Computed values

GGA-PBE predicts that tetragonal PbTiO3 (P4mm) (+0.75% uniaxial strain along [110]) has a volume of 14 Å³ per atom. When unstrained PbTiO3 (P4mm) is measured, the volume is 12.67 Å³/atom (158 K, diffraction). GGA-PBE predicts that titanium monosilicide (TiSi) (Cmmm, No. 65) has a volume of 15 Å³ per atom. GGA-PBE gives Cu2InGaSe4 (I-42m) (+1.5% uniaxial strain along [001]) a volume of 24 Å³ per atom. GGA-PBEsol predicts that Hf2ZrTiN4 (Cm) (+3% biaxial strain in the (010) plane) has a volume of 11 Å³ per atom. PET-OMat-S (machine-learned potential) gives the calcium lanthanum iron oxide CaLa₂FeO₆ (R3̄, No. 148) (ε_[0001] = +1%, uniaxial) a volume of 14 Å³ per atom. LDA gives SnO (Cmc21) a volume of 17 Å³ per atom. When it is measured, the volume is 19.88 Å³/atom (diffraction). GGA-PBE predicts that the ruthenium niobium oxide RuNbO₄ (Cmmm, No. 65) has a volume of 11 Å³ per atom. LDA gives ZrSi (F-43m) (at 12 GPa) a volume of 23 Å³ per atom. When ZrSi (Cmcm) at ambient pressure is measured, the volume is 17.49 Å³/atom (diffraction).